Simulation summary

## NiRuW2 (Pmm2, no. 25), +2% [001] uniaxial strain
DFT-r2SCAN results
remark: without LO-TO splitting
highest zone-center phonon: 239 cm⁻¹

## CuMgPtSc (F-43m, no. 216)
DFT (LDA) results
remark: without LO-TO splitting
highest zone-center phonon: 293 cm⁻¹

## Se3SnTeZr (P3m1, no. 156)
r2SCAN+rVV10 results
remark: without LO-TO splitting
highest zone-center phonon: 252 cm⁻¹

## Ag2Cs3KP2 (Pm, no. 6)
PET-OMat-S+D3(BJ) (machine-learned potential) results
remark: without LO-TO splitting
highest zone-center phonon: 283 cm⁻¹

## BaOPoZn (P63mc, no. 186)
DFT-r2SCAN results
remark: without LO-TO splitting
highest zone-center phonon: 567 cm⁻¹

## RbSrRhF6 (P312)
DFT-PBEsol results
remark: without LO-TO splitting
highest zone-center phonon: 516 cm⁻¹

## H2SeSr2 (I4/mmm, no. 139)
DFT-HSE06 results
remark: without LO-TO splitting
highest zone-center phonon: 948 cm⁻¹

## AuBiIn2Sn (P3m1, no. 156)
MACE-MPA-0 (machine-learned potential) results
remark: without LO-TO splitting
highest zone-center phonon: 118 cm⁻¹

## Ag3AuIn2La2Mg2 (C2, no. 5), same cell size and shape as Mg2La2Ag3AuAl2
DFT-r2SCAN results
remark: without LO-TO splitting
highest zone-center phonon: 255 cm⁻¹

## IK2O6Y (Fm-3m, no. 225), +3% biaxial strain in (001), no Poisson relaxation
MACE-MPA-0 (machine-learned potential) results
remark: without LO-TO splitting
highest zone-center phonon: 653 cm⁻¹

## NbRbSe4Tl2 (I-42m, no. 121)
DFT-PBEsol results
remark: without LO-TO splitting
highest zone-center phonon: 313 cm⁻¹

## 4H-germanium (P63/mmc, no. 194), -2.4% [11-20] uniaxial strain
Tersoff (force field) results
remark: without LO-TO splitting
highest zone-center phonon: 344 cm⁻¹
measured: unstrained Ge (Fd-3m): highest zone-centre phonon 301 cm⁻¹ (Raman spectroscopy)